First-principles data

PET-OMat-S (machine-learned potential) gives LaScH4 (R-3m) a volume of 12.0 A^3/atom.
DFT (PBEsol) gives zinc-blende SiGe (F-43m) a volume of 21.8 A^3/atom.
DFT (PBEsol) gives Cd3Se2S (Cc) a volume of 26.9 A^3/atom.
WC gives Ni3Sb4 (C2/m) a volume of 18.6 A^3/atom.
DFT (PBE) predicts that PdPtGeSi (Pm) has a volume of 16.1 A^3/atom.
DFT (PBEsol) gives MgBe2N2 (P-3m1) a volume of 7.6 A^3/atom. As measured, it has a volume of 7.70 Å³/atom (diffraction).
DFT (PBEsol) gives NaH (Fm-3m) a volume of 13.7 A^3/atom. Measurements on NaH (Fm-3m) find a volume of 14.53 Å³/atom (diffraction).
SevenNet-0 (machine-learned potential) gives KLiTaNbO6 (R3) a volume of 13.0 A^3/atom.
SevenNet-l3i5 (machine-learned potential) gives Sr2FeH6 (Fm-3m) a volume of 11.5 A^3/atom.
DFT (PBE) predicts that germanium diselenide (I-42d) has a volume of 29.4 A^3/atom.
MACE-MPA-0+D3(BJ) (machine-learned potential) predicts that GaAlSb2 (R3m) has a volume of 28.8 A^3/atom.
DFT-LDA gives MgZnSnGeO6 (R3) a volume of 10.3 A^3/atom.
PET-MAD-S 1.6 (machine-learned potential) gives PdAuSn8 (C222) a volume of 24.9 A^3/atom.
LDA+U predicts that HfZr3O8 (P-4m2) has a volume of 10.8 A^3/atom.
DFT (PBEsol) gives Ti2AgZn (P4/mmm) a volume of 15.6 A^3/atom.
DFT (PBEsol) predicts that SrCa3Mg8 (P3m1) has a volume of 28.3 A^3/atom.
PET-OMAD-S+D3(BJ) (machine-learned potential) gives Al6SbP2As3 (P31m) a volume of 22.3 A^3/atom.
DFT (PBE) gives In2GaAlAs2N2 (Pm) a volume of 19.2 A^3/atom.
r2SCAN+D3(BJ) gives Hf3S2Se2Te2 (C2) a volume of 27.0 A^3/atom.
DFT (PBE) gives Bi2SnGeO7 (Imma) a volume of 13.2 A^3/atom.
rigid-ion Morse (force field) gives cuprite dicopper oxide a volume of 13.0 A^3/atom. In experiments on it, the volume is 12.97 Å³/atom (diffraction).
DFT (PBE) predicts that CoNiB2 (Amm2) has a volume of 7.9 A^3/atom.
DFT (PBE) gives AgAl (R-3m) a volume of 17.0 A^3/atom. When it is measured, the volume is 17.18 Å³/atom (diffraction).
DFT (PBEsol) predicts that ScGaAs2 (P3m1) has a volume of 25.4 A^3/atom.
PET-OMat-S+D3(BJ) (machine-learned potential) gives Ga2TeSe (R3m) a volume of 27.2 A^3/atom.
SevenNet-0 (machine-learned potential) predicts that In5P3As2 (I-4m2) has a volume of 27.5 A^3/atom.
DFT (PBEsol) gives CdHg4STe4 (Cm) a volume of 32.5 A^3/atom.
CHGNet 0.3.0 (machine-learned potential) gives bismuth orthovanadate (P4/nbm) a volume of 13.0 A^3/atom. In the lab, BiVO4 (Pbcn) shows a volume of 13.51 Å³/atom (diffraction).
PET-OMAD-S+D3(BJ) (machine-learned potential) gives WSSe (P-3m1) a volume of 17.7 A^3/atom.
PET-MAD-S 1.6+D3(BJ) (machine-learned potential) gives Zn3Si2GeN6 (P31m) a volume of 10.7 A^3/atom.
MACE-MPA-0 (machine-learned potential) gives CsYHgS3 (Cmcm) a volume of 30.1 A^3/atom.
DFT (r2SCAN) predicts that 2H-aluminium phosphide has a volume of 20.6 A^3/atom.